First-principles data

| Compound | Symmetry | Case | lab value | Theory | Result |
|---|---|---|---|---|---|
| In6P3NSb2 | P3m1 | - | - | PET-OMat-S (machine-learned potential) | elastic constant C44 20.58 GPa; Poisson's ratio (Voigt–Reuss–Hill average) 0.319; Vickers hardness (empirical model) 3.036 GPa; polycrystalline longitudinal elastic wave velocity vl 3.812 km s⁻¹; polycrystalline transverse sound velocity 1.967 km s⁻¹; ΘD (elastic) 216.8 K |
| Ru7Ti | Cmm2 | - | - | rev-vdW-DF2 | mean density of states in a window of roughly ±0.2 eV centred on EF 0.903 states/eV per atom |
| TlNa2PSe4 | I-42m | at 4 GPa | - | AM05 | computed direct band gap 1.904 eV |
| In4AuPd | P4/mmm | - | - | HSE06 | volume 22.8 Å³ per atom |
| Pt3B | P6322 | - | - | optB88-vdW | mean density of states in a window of roughly ±0.2 eV centred on EF 0.368 states/eV per atom |
| InZnZr2 | Pmmm | - | - | GAM | volume 20.8 Å³ per atom |
| TaLaSi3 | P6_3/mmc | - | - | r²SCAN | formation enthalpy -0.64 eV/atom |
| SiH3I | Pmn21 | at 1.5 GPa | SiH3I (P21/c) at ambient pressure: volume = 19.59 Å³/atom (diffraction) | rVV10 | volume 16.9 Å³ per atom |